zinc-blende ZnS, (111) biaxial strain, ε∥ = -3%, ε⊥ = 0; HSE06; theoretical smallest direct gap 3.591 eV [experiment: unstrained ZnS (sphalerite, F-43m): band gap = 3.6 eV]
La6AsP3Se2 (C2), +2.4% biaxial strain in the (100) plane, other dimensions held; PBEsol; lowest optical phonon at the zone centre (negative if imaginary) 88.01 cm⁻¹
CdI2-type silicon disulfide, ε_biax = +3% in the (0001) plane; rVV10 (remark: without LO-TO splitting); highest zone-center phonon frequency 510 cm⁻¹ [experiment: unstrained SiS2 (bulk chain structure of edge-sharing tetrahedra, Ibam): highest zone-centre phonon = 630 cm⁻¹ (Raman)]
tetragonal WPt2 (I4/mmm, #139); GAM (remark: doubtful); mean Fermi velocity 1.912 10⁵ m/s
cubic BeGaB (F-43m, #216); PBEsol; bulk modulus 146 GPa
tetragonal LaSi2NbO8 (I-4m2, #119), using the YSi2NbO8 cell parameters; r2SCAN; theoretical band gap 2.73 eV
orthorhombic AlAuOSe (Cmme, #67); HSE06 (remark: without LO-TO splitting); highest zone-center phonon frequency 570 cm⁻¹
monoclinic PbCdSn2Se4 (P2/m, #10); PBEsol; lowest optical phonon at the zone centre (negative if imaginary) 34.13 cm⁻¹
rhombohedral CaY2TiO6 (R3, #146), using the CaIn2TiO6 cell parameters; HSE06; theoretical band gap 5.46 eV
wurtzite gallium(III) arsenide (P63mc, #186); LDA (remark: without LO-TO splitting); highest zone-center phonon frequency 275 cm⁻¹ [experiment: GaAs (P63mc): highest zone-centre phonon = 267 cm⁻¹ (nanostructure, Raman scattering at room temperature)]
rhombohedral K5NCl2 (R-3m, #166); LAK; density of states within about 0.2 eV of the Fermi level 0.499 states/eV per atom
H (P63/mmc), at 4 GPa; PET-MAD-S 1.6+D3(BJ) (machine-learned potential); volume 6.3 Å³ per atom